We ran PBE on Tm2Ho3Fe2Cd4 (Pbam) and found that its E_f is -0.16 eV/atom.

When Pb4S2SeTe (Pm) is calculated with SevenNet-l3i5 (machine-learned potential) (remark: doubtful: it includes the strain energy of another functional's geometry), the E_f is -0.48 eV/atom.

We ran r²SCAN on a sheet of Mg2SiSe6S (-0.75% biaxial strain in its plane) (remark: doubtful: the cells may differ in a second way, such as a distortion that only some of them made, so their differences needn't come from the stated change) and found that its IP is 6.20 eV.

We ran HSEsol on Ba₄FeNiO₈ (#7) (+1.5% biaxial strain in the (001) plane) and found that its net spin moment is 0.43 μB/atom.

We ran WC on a free-standing 2D crystal of Bi₂MnTe₄ and found that its largest atomic spin magnetic moment is 4.347 μB.

When a free-standing 2D crystal of Ga₂SSe is calculated with r2SCAN+D3(BJ) (remark: doubtful), the IP is 6.35 eV.

We ran PBE on CsCl-type CsBr (Pm-3m) and found that its atomic volume is 42.2 A^3/atom.

When N₃Sc₂Y (#71) (-0.5% uniaxial strain along [100]) is calculated with r²SCAN, the atomic volume is 12.5 A^3/atom.

We ran PET-MAD-S 1.6 (machine-learned potential) on body-centered cubic Pt and found that its E − E_hcp is 39.66 meV atom⁻¹.

We ran PBE on K₅NaS₃ (#189) (on the lattice of K5NaSe3) and found that its average distance from each atom to its closest neighbor is 3.052 Å and its d_avg (S site to first-shell neighbours) is 2.689 Å.

We ran r²SCAN on Nb₂O₅ (#55) and found that its maximum first-shell bond length around niobium is 2.095 Å.

When tetragonal Si₂Sr is calculated with PBE, the lattice parameter a is 4.465 Å, the lattice parameter c is 13.83 Å, the density ρ is 3.465 g cm⁻³, the average distance from each atom to its closest neighbor is 2.624 Å, the minimum first-shell distance around Si is 2.337 Å and the maximum first-shell bond length around silicon is 2.498 Å. Experiment gives it a = 4.438, c = 13.83 Å (α-ThSi2 type, high-pressure high-temperature synthesised form, X-ray diffraction) and a density of 3.51 g/cm³ (α-ThSi2 type, high-pressure high-temperature synthesised form, X-ray diffraction).

We ran PET-OMat-S (machine-learned potential) on NbW₄ (#12) and found that its E_f is -0.04 eV/atom.

We ran HSE06 on a sheet of SnO (+1% biaxial strain in its plane) and found that its IP is 5.97 eV.

When GeO₄Sn (#65) (-3% biaxial strain in the (010) plane) is calculated with HSE06, the computed lowest direct band-gap energy E_dir is 3.210 eV.

When Ca₃N₄SrZn₂ (#38) (+0.75% biaxial strain in the (001) plane) is calculated with PBEsol, the atomic volume is 16.7 A^3/atom.

When AgBi2 (I4/mmm) (on the lattice of AgIn2) is calculated with PBEsol, the average distance from each atom to its closest neighbor is 2.975 Å and the average of the 12 shortest interatomic distances from the Bi site is 3.175 Å.

When CoFe₃MnNi₃ (#25) (at 6 GPa) is calculated with PBEsol, the lattice parameter a is 3.972 Å, the cell length b is 7.959 Å, the lattice parameter c is 5.377 Å, the density ρ is 8.938 g cm⁻³, the average distance from each atom to its closest neighbor is 2.375 Å and the minimum first-shell distance around Co is 2.382 Å.

When rock-salt NSc (+1% biaxial strain in the (111) plane) is calculated with PBE (remark: without LO-TO splitting), the highest phonon wavenumber at q = 0 (without LO–TO splitting) is 267 cm-1. Experimentally, NSc (Fm-3m) has a highest zone-centre phonon of 340.7 cm⁻¹ (film, spectroscopic ellipsometry).

When Bi₂O₂Se (#139) (+1.6% biaxial strain in the (001) plane) is calculated with PBEsol, the atomic volume is 18.6 A^3/atom. Experimentally, unstrained Bi2O2Se (I4/mmm) has a volume of 18.49 Å³/atom (diffraction).

When BP (#166) is calculated with PET-OMat-S+D3(BJ) (machine-learned potential), the G_VRH is 155.6 GPa, the aggregate Young's modulus Y (VRH) is 353.6 GPa, the second-order elastic constant C11 is 389.7 GPa, the second-order elastic constant C12 is 66.60 GPa, the second-order elastic constant C13 is 36.85 GPa and the second-order elastic constant C33 is 400.7 GPa. In the lab, BP (F-43m) shows a shear modulus of 136 GPa and a Young's modulus of 324 GPa.

When cubic O₃W is calculated with PBEsol (remark: doubtful), the electron effective mass is 0.23 m_e. Experimentally, O3W (P21/c) has an electron mass of 0.9 m_e (298 K, approximate value).

When Cs2AgBiBr6 (P4/mmm) (P4/mmm order with 67% unlike pairs) is calculated with MACE-MPA-0 (machine-learned potential), the relative energy vs. Fm-3m ordering is 26.82 meV atom⁻¹.

We ran PBE on InN₂Sc (#166) and found that its softest optical mode frequency at q = 0 (negative if unstable) is 124.2 cm-1 and its ⟨ε∞⟩ is 9.180.